Simulation summary

InGa5Te6, sheet, +2.4% equibiaxial in-plane strain by PBEsol -> E_vac − E_VBM 5.2 eV
Ga5AlN5P [Cm], -0.5% uniaxial strain along [010] by PBE -> atomic volume 13 Å³ per atom
Y3GaN4 [P3m1] by PET-MAD-S 1.6 (machine-learned potential) (remark: doubtful: it relaxed to a cell whose proportions differ from the given one's by over 8%) -> E_form -1.4 eV atom⁻¹
LaGa6 [Pm-3m] by LDA -> E_form 0.3 eV atom⁻¹
GaAlNAs [Pmm2], -2% uniaxial strain along [001] by PBEsol -> N(E) within ~0.2 eV of EF 0.134 states/eV per atom, elastic strain energy 1.329 meV/atom, σ (uniaxial, tension positive) -1.331 GPa
hexagonal diamond Si by PBEsol -> atomic volume 20 Å³ per atom; vs expt.: Si (Fd-3m): volume 20.02 Å³/atom (298 K, diffraction)
Al2CS [P3m1] by PBE -> E_form -0.5 eV atom⁻¹
Ni2CuSn [Fm-3m], uniaxial [111] strain of +2.4% by SCAN -> N(E) within ~0.2 eV of EF 0.551 states/eV per atom, ⟨vF⟩ 6.153 10⁵ m/s
1T-HfSe2 [P-3m1], +0.75% biaxial strain in the (0001) plane by WC -> theoretical smallest valence-to-conduction band gap at the same k-point 1.249 eV; vs expt.: unstrained HfSe2 (1T, P-3m1): smallest direct gap 2.02 eV (reflectivity)
PtS2, sheet by r²SCAN -> CBM depth below vacuum 4.6 eV
TaNbN2 [Pmm2], at 6 GPa by PBE -> atomic volume 11 Å³ per atom
W3MoSi8 [P2/m] by PET-MAD-S 1.6 (machine-learned potential) -> E_form -0.3 eV atom⁻¹